DFT results

Sc₅PdZn₄ (P4/mmm, #123)
functional: r²SCAN
ΔEf: -0.5 eV/atom

NbMoS₄ (R3m, #160), under 1.5 GPa
functional: HSE
theoretical VBM–CBM gap: 0.0 eV

Sc4As2Se3 (C2/m), +3% uniaxial strain along [010]
functional: r²SCAN
strain energy Es: 6.512 meV/atom
uniaxial stress σ (positive in tension): 3.023 GPa

Ruddlesden-Popper strontium orthotitanate (I4/mmm, #139), [110]–[001] shear strain: +3%
functional: GGA-PBEsol
remark: doubtful
effective mass of electrons: 0.59 mₑ

Ge₂Si₇C (Imm2, #44), [010]–[100] shear strain: +4.5%
functional: vdW-DF2
strain energy Es: 6.433 meV/atom
shear stress: 2.291 GPa

UCd₂O₅ (C2/c, #15), (001)-plane biaxial strain: +3%
functional: HISS+SOC
theoretical VBM–CBM gap: 4.4 eV

Ru₂As₂TeSe (P1̄, #2), under 6 GPa
functional: HSE
unit-cell parameter a: 6.118 Å
length of lattice vector b: 6.125 Å
lattice parameter c: 6.196 Å
density: 8.706 g/cm³
average nearest-neighbor distance: 2.430 Å
minimum distance from Ru to its nearest neighbors: 2.363 Å

triiron silicide (Fe₃Si) (Fm3̄m, #225), -2.4% uniaxial deformation along [001]
functional: GGA-PBEsol
electronic DOS in a window of about ±0.2 eV centered on the Fermi energy: 0.940 states/eV per atom
avg. Fermi velocity vF: 2.012 10⁵ m/s
spin polarization near the Fermi level: 19.74 %
maximum site-projected spin moment: 2.466 μ_B
strain energy Es: 3.674 meV/atom
uniaxial stress σ (positive in tension): -4.500 GPa
expt.: unstrained Fe3Si (Fm-3m): ordered moment = 2.2 μB (for Fe)